Calculated properties

Formula; Symmetry; Case; Functional; Remark; Result; lab value
Pd3Se4; Fd-3m; on the lattice of Mn3Se4; PBEsol; -; bulk elastic modulus 119 GPa; -
Pd10VNb; C2/m, #12; -; PBEsol+DMFT; -; "long-time d-shell moment in the paramagnet (maximum over sites) 1.539 μ_B; max. instantaneous d moment 2.343 μ_B; mass enhancement factor 1.917"; -
Rh2B3; P63/mmc, #194; -; r2SCAN+rVV10; -; calculated band-gap energy 0.0 eV; -
AlB2-type chromium diboride; -; -; PBEsol; -; "c12 189.4 GPa; c13 220.6 GPa; c33 246.3 GPa; c44 185.3 GPa; highest spin moment of any atom 0.457 μ_B; Poisson's ratio (Hill) 0.270"; C12 117.3 GPa (single crystal, 300 K, rectangular parallelepiped resonance), C13 119.7 GPa (single crystal, 300 K, rectangular parallelepiped resonance), C33 343.3 GPa (single crystal, 300 K, rectangular parallelepiped resonance), C44 143.1 GPa (single crystal, 300 K, rectangular parallelepiped resonance), ordered moment 0.5 μB (for Cr, in a cycloidal order, by neutron scattering, on a very thin sample), Poisson's ratio 0.206 (single crystal, 300 K, rectangular parallelepiped resonance)
LaRuMnSi2; I-4m2; -; PET-OMat-S (machine-learned potential); -; "c44 85.79 GPa; Poisson's ratio (Hill) 0.248; longitudinal sound speed in the polycrystalline material 5.602 km/s; transverse wave speed cT in a polycrystalline solid 3.243 km/s; Debye temperature from elastic wave velocities 411.6 K"; -
Zn4BeMgSe6; P3m1, #156; -; GLLB-SC; -; calculated Eg (direct) 2.775 eV; -
C4H6Cl10Ge4; P-1, #2; -; MS0; doubtful: it includes the strain energy of another functional's geometry; formation energy -0.6 eV atom⁻¹; -
Cr7Ge; Pm-3, #200; -2% biaxial strain in the (111) plane; HSE06; -; "near-Fermi-level density of states (DOS, window half-width ≈ 0.2 eV) 0.464 states/eV per atom; elastic strain energy 9.414 meV per atom; mean biaxial stress (tension positive) -6.850 GPa"; -
ordered Hg0.25Mg0.75S; R3m, #160; -; HSE06; doubtful: it includes the strain energy of another functional's geometry; formation energy -1.2 eV atom⁻¹; -
ZrTeF2; Pmmn; -; PBEsol; -; atomic volume 15 Å3/atom; -
V3Cr3RhGa; R3; -; optB86b-vdW; -; near-Fermi-level density of states (DOS, window half-width ≈ 0.2 eV) 1.496 states/eV per atom; -
Sc3GeN; Pm-3m, #221; at 6 GPa; HSE12; -; near-Fermi-level density of states (DOS, window half-width ≈ 0.2 eV) 0.402 states/eV per atom; -